DFT results

Gd6Pd7Ga8Al8 [Fm-3m]
functional: PBE+U
a-axis lattice constant: 12.90 Å

Na2Be3S4 [P-6m2], +2.4% biaxial strain in the (0001) plane, other dimensions held
functional: PBE
E(ε) − E(0): 11.70 meV per atom
average in-plane normal stress (+ tensile, − compressive): 3.629 GPa

HfTi4Se10 [P-3m1], +2.4% biaxial strain in the (0001) plane
functional: optB88-vdW
electronic DOS in a window of about ±0.4 eV centered on the Fermi energy: 0.281 states/eV per atom
E(ε) − E(0): 10.47 meV per atom
average in-plane normal stress (+ tensile, − compressive): 2.916 GPa

Pb4Te3Se [Pm-3m], +2% uniaxial strain along [110]
functional: GFN1-xTB (tight binding)
average volume per atom: 29.3 Å³ per atom

NiCu [C2/m], +2.4% uniaxial strain along [010]
functional: EAM (force field)
E(ε) − E(0): 3.535 meV per atom
σ (uniaxial, tension positive): 3.869 GPa

RuCoB2 [P21/m]
functional: PBEsol
volumetric mass density: 8.754 g/cc
nearest-neighbor distance averaged over all atoms: 2.016 Å
a-axis lattice constant: 4.014 Å
cell length b: 3.145 Å
unit cell dimension c: 5.465 Å
lattice angle β of the conventional cell: 92.78 deg

CdAl2Se4 [Fd-3m]
functional: LDA
calculated minimum direct band gap: 1.564 eV
experimental value: CdAl2Se4 (I-4): band gap 3.08 eV (13 K, optical energy gap)

Mo2CoNi2 [I4mm]
functional: PBEsol
E_f: 0.07 eV/atom